## Cd4LaLi intermetallic (Pmma)
MS-B86bl results
remark: doubtful: it includes the strain energy of another functional's geometry
formation energy per atom: -0.27 eV/atom

## Cu2ZnIn2Se4S (Cm)
r2SCAN meta-GGA results
formation energy per atom: -0.62 eV/atom

## Ba4Rh2AgAuN2 (I4/mmm)
LAK results
formation energy per atom: -0.65 eV/atom

## BaMgAgGa (R3m)
TM results
remark: doubtful: it includes the strain energy of another functional's geometry
formation energy per atom: -0.21 eV/atom

## BaZn2Bi2 (I4/mmm)
SOGGA results
remark: doubtful: it includes the strain energy of another functional's geometry
formation energy per atom: -0.39 eV/atom

## magnesium tin oxide MgSn2O5 (Cmc21)
DFT-LDA results
remark: doubtful: it includes the strain energy of another functional's geometry
formation energy per atom: -2.25 eV/atom

## CoPtSn8 intermetallic (C222)
r2SCAN meta-GGA results
formation energy per atom: -0.07 eV/atom

## barium palladium germanide BaPdGe2 (R-3m)
PET-OMAD-S (machine-learned potential) results
formation energy per atom: -0.66 eV/atom

## RuCo6Rh2 intermetallic (Immm)
TM results
remark: doubtful: it includes the strain energy of another functional's geometry
formation energy per atom: 0.18 eV/atom

## Y2Mg3SiGe (P-1)
HSE06 hybrid DFT results
remark: doubtful: it includes the strain energy of another functional's geometry
formation energy per atom: -0.53 eV/atom

## Hf3Rh2PdGaAl2 (Amm2)
PET-MAD-S 1.6 (machine-learned potential) results
formation energy per atom: -0.87 eV/atom

## Nb3VB4 (Cm)
r2SCAN meta-GGA results
formation energy per atom: -0.82 eV/atom

## Nb4Ru intermetallic (C2/m)
HSE06 hybrid DFT results
remark: doubtful: it includes the strain energy of another functional's geometry
formation energy per atom: -0.19 eV/atom

## LaPS (Pnma)
GGA-PBEsol results
formation energy per atom: -1.71 eV/atom

## ordered Sr0.5Ca0.5GeN (P21/m)
HSE06 hybrid DFT results
remark: doubtful: it includes the strain energy of another functional's geometry
formation energy per atom: -0.56 eV/atom

## zirconium titanium nitride ZrTiN (Pmmn)
rMS-RPBEl results
remark: doubtful: it includes the strain energy of another functional's geometry
formation energy per atom: -1.15 eV/atom

## CsKCdPb intermetallic (Ama2)
r²SCAN+rVV10 results
formation energy per atom: -0.25 eV/atom

## titanium vanadium carbide Ti7VC4 (R3m)
WC results
remark: doubtful: it includes the strain energy of another functional's geometry
formation energy per atom: -0.71 eV/atom

## In2Ga4PSb5 (P3m1)
MACE-MPA-0 (machine-learned potential) results
formation energy per atom: -0.13 eV/atom

## Ba2Zn3In4Sn intermetallic (P-4m2)
optB88-vdW results
remark: doubtful: it includes the strain energy of another functional's geometry
formation energy per atom: -0.38 eV/atom

## sodium mercury fluoride Na2HgF4 (C2/m)
HSE06 hybrid DFT results
formation energy per atom: -2.25 eV/atom

## MnP-type iridium monosilicide (Pnma)
GGA-PBEsol results
formation energy per atom: -0.73 eV/atom
expt.: formation enthalpy -127.6 kJ/mol, or -0.6612 eV/atom (powder, high-temperature mixing calorimetry)

## ordered Sc3Te0.5Se0.5 (Amm2)
HSE06 hybrid DFT results
formation energy per atom: -0.79 eV/atom

## lanthanum nickel antimonide La2NiSb (Pnma)
SevenNet-0 (machine-learned potential) results
formation energy per atom: -0.82 eV/atom

## hafnium niobium aluminum carbide HfNb2AlC2 (P63/mmc)
PET-OMat-S (machine-learned potential) results
formation energy per atom: -0.69 eV/atom

## indium aluminum antimonide InAl6Sb7 (R3m)
HSE06 hybrid DFT results
formation energy per atom: -0.27 eV/atom

## strontium osmium oxide SrOsO3 (C2/m)
MACE-MPA-0 (machine-learned potential) results
formation energy per atom: -2.01 eV/atom

## ruthenium aluminum phosphide Ru2AlP (Cmcm)
r2SCAN meta-GGA results
formation energy per atom: -0.67 eV/atom

## mercury zinc oxide Hg2ZnO3 (Cmc21)
r²SCAN+D3(BJ) results
formation energy per atom: -0.71 eV/atom

## Mg2NiS2O2 (Cmmm)
DFT-LDA results
formation energy per atom: -1.59 eV/atom

## Y2Sc2Ag7Hg intermetallic (P1)
GAM results
remark: doubtful: it includes the strain energy of another functional's geometry
formation energy per atom: -0.01 eV/atom

## radium nitride RaN2 (C2/c)
HSE06 hybrid DFT results
remark: doubtful: it includes the strain energy of another functional's geometry
formation energy per atom: -0.28 eV/atom